With PBE, we obtain for C2GaTi4Zn (space group P-6m2) a ΔE_f of -0.69 eV/atom.

With r2SCAN, we obtain for PtRu9 (space group P-6m2) (under 1.5 GPa pressure) a lattice parameter a of 2.707 Å, a cell parameter along the c axis of 21.46 Å, a mass density of 13.47 g/cm³, a ⟨d_NN⟩ of 2.623 Å, a shortest center-to-vertex distance in the Ru coordination polyhedron of 2.588 Å and a longest center-to-vertex distance in the Ru coordination polyhedron of 2.771 Å.

Calculations on hcp copper (space group P63/mmc) with PBE (remark: without LO-TO splitting) yield a highest optical phonon frequency at Γ of 235 cm^-1.

Calculations on S (space group P3121) with PBE+D3(BJ) (remark: doubtful) yield an average volume per atom of 23.8 Å^3/atom. In the lab, S (Fddd) shows a volume of 25.76 Å³/atom (298 K, diffraction).

Calculations on MoTe4W (space group Cm) (under 1 GPa pressure) with PBE+D3(BJ) yield a softest optical mode frequency at q = 0 (negative if unstable) of 72.91 cm^-1.

With PET-OMAD-S (machine-learned potential), we obtain for C4HfNbTa2 (space group P2/m) a bulk elastic modulus of 280 GPa.

With PET-OMat-S+D3(BJ) (machine-learned potential), we obtain for GaInN2 (space group P3m1) (+3.6% [0001]/[1-100] shear strain) a strain energy of 3.458 meV per atom and a shear stress component of 2.247 GPa.

Calculations on S4SnV (space group P-3m1) with vdW-DF yield a magnetic moment per atom of 0.17 μ_B/atom.

Calculations on Cd3MnO4 (space group Pm-3m) with LDA yield a density of states within about 0.4 eV of the Fermi energy of 0.078 states/eV per atom and a maximum local spin moment of 4.151 μB.

With PBE, we obtain for Li2NbO6Sb (space group R-3) an orientationally averaged effective hole mass (harmonic average) of 2.093 m0.

With MACE-MPA-0 (machine-learned potential), we obtain for Fe2PdRu (space group P4/mmm) (remark: not the ground state) a ΔE_f of 0.09 eV/atom.

With r2SCAN, we obtain for GeO2Zn (space group P4mm) (remark: doubtful) an orientationally averaged effective hole mass (harmonic average) of 0.950 m0.

Calculations on lithium gallium telluride (space group R3m) (cell parameters taken from LiInTe2) with PET-OMat-S (machine-learned potential) (remark: without LO-TO splitting) yield a highest optical phonon frequency at Γ of 328 cm^-1. Measurements on unstrained LiGaTe2 (I-42d) find a highest zone-centre phonon of 340 cm⁻¹ (Raman and infrared spectra).

With revPBE, we obtain for GeO8Si3 (space group Fmm2) (remark: doubtful) an orientationally averaged effective hole mass (harmonic average) of 1.628 m0.

With PBEsol, we obtain for Ba3O9Ti2Zr (space group Cmm2) (+1.6% biaxial strain parallel to (100)) an average volume per atom of 13.8 Å^3/atom.

Calculations on CuPt-ordered GaInP2 with PET-OMat-S+D3(BJ) (machine-learned potential) yield an average volume per atom of 22.9 Å^3/atom.

Calculations on AgHgNaO2 (space group I4mm) (under 7.5 GPa pressure) with r2SCAN yield a density of states within about 0.2 eV of the Fermi energy of 0.107 states/eV per atom.

With PBE+D3(BJ), we obtain for InGa3TeSe3 (space group P3m1) (remark: without LO-TO splitting) a highest optical phonon frequency at Γ of 289 cm^-1.

With PET-OMAD-S (machine-learned potential), we obtain for LiAl2 (space group Fm-3m) a ΔE_f of 0.22 eV/atom.

With PBEsol, we obtain for B2 RuTi (uniaxial strain ε = +3% along [001]) a density of states within about 0.2 eV of the Fermi energy of 0.270 states/eV per atom, an average electron speed at the Fermi level of 6.447 10⁵ m/s and a uniaxial tensile stress (negative in compression) of 9.867 GPa.

With HSE06@PBE, we obtain for AlGa2InSb4 (space group Pmm2) (-1.5% biaxial strain parallel to (100)) a theoretical band-gap energy of 0.85 eV.

Calculations on CoPd (space group P-6m2) (uniaxial strain ε = -0.75% along [0001]) with r2SCAN yield a magnetic moment per atom of 1.15 μ_B/atom. Experiment gives unstrained CoPd (Fm-3m) a saturation moment per atom of 1.16 μB (extrapolated to 0 K and infinite field, magnetic induction).

Calculations on vaterite calcium carbonate (Ama2 model) (+1% biaxial strain parallel to (001)) with PBE yield a longest center-to-vertex distance in the Ca coordination polyhedron of 2.456 Å and a strain component in the direction normal to (001) of -1.115 %.

Calculations on CaIn9V (space group P63/mmc) with PBE yield a ΔE_f of 0.01 eV/atom.